Calculated properties

Formula & Space group & Case & Method & Remark & net magnetization [Bohr magnetons per atom] & observed \\
\hline
CsCl-type ErZn & - & under uniaxial strain of -1% in the [110] direction & GGA-PBE & - & 1.19 & - \\
LiCrS$_{2}$ & C2/m & under uniaxial strain of +0.5% in the [001] direction & r²SCAN & - & 0.00 & - \\
RuCo$_{3}$Si$_{4}$ & R3 & - & GGA-PBE & - & 0.12 & - \\
MnPtNi2 & Pmm2 & - & GGA-PBE & - & 1.34 & - \\
MoFeNi$_{2}$ & P4/mmm & - & GGA-PBE & - & 0.88 & - \\
L10 NiFe & P4/mmm & - & GGA-PBE & - & 1.57 & Fe0.5Ni0.5 (alloy, Fm-3m): saturation moment per atom = 1.69 μB (experimental value quoted from Swartzendruber et al.) \\
Ba$_{2}$HgFeS$_{4}$ & P4/mmm & -0.5% (110) biaxial strain & GGA-PBEsol & - & 0.40 & - \\
VNbO$_{4}$ & Pc & - & GGA-PBE & - & 0.33 & - \\
FeSb (iron monoantimonide) & Cmcm & (001) plane strained biaxially by -2.4%, remaining dimensions unchanged & GGA-PBEsol & - & 0.00 & - \\
CoPt$_{2}$RuSi$_{4}$ & Pm & 6 GPa & r²SCAN & - & 0.03 & - \\
YMnAl & P4/nmm & - & r²SCAN & - & 1.01 & - \\
rock-salt CrN & Fm-3m & - & GGA-PBEsol & not the ground state & 1.16 & - \\
perovskite RbFeF$_{3}$ & - & - & GGA-PBE & not the ground state & 0.00 & RbFeF3 (phase not stated): saturation moment per atom = 0.103 μB (1.46 K, weak spontaneous moment) \\
CoCl$_{2}$ (cobalt chloride) & - & two-dimensional (2D) nanosheet & revPBE & - & 1.00 & - \\
Mg$_{4}$VN$_{4}$ & P$\bar{4}$3m & -1.2% (001) biaxial strain & r²SCAN+rVV10 & - & 0.11 & - \\
Co$_{2}$NiGaN & P4/mmm & - & r²SCAN & - & 0.41 & - \\
FePtPdNi & Pmmm & +2% uniaxial strain along [010], other dimensions held & GGA-PBE & - & 1.19 & - \\
EuBi$_{2}$O$_{4}$Br & P4/mmm & +2.4% (001) biaxial strain & GGA-PBE & - & 0.75 & - \\
Fe$_{9}$NiSn$_{2}$ & Cmmm & - & GGA-PBEsol & - & 1.78 & - \\
La$_{2}$FeAlO$_{6}$ & P4/mmm & 20 GPa & GGA-PBEsol & doubtful & 0.16 & - \\
VCo$_{2}$Ge & Fm$\bar{3}$m & 4 GPa & GGA-PBEsol & - & 0.67 & - \\
Heusler FeCo$_{2}$Ge & - & - & vdW-DF-cx & - & 1.33 & saturation moment per atom = 1.39 μB (at 4.2 or 5 K) \\
Ba$_{2}$HfVO$_{6}$ & P4/mmm & - & rSCAN & - & 0.10 & - \\
Mn3NiCu2Al6 & P2/m & at 4.5 GPa & LAK & - & 0.78 & - \\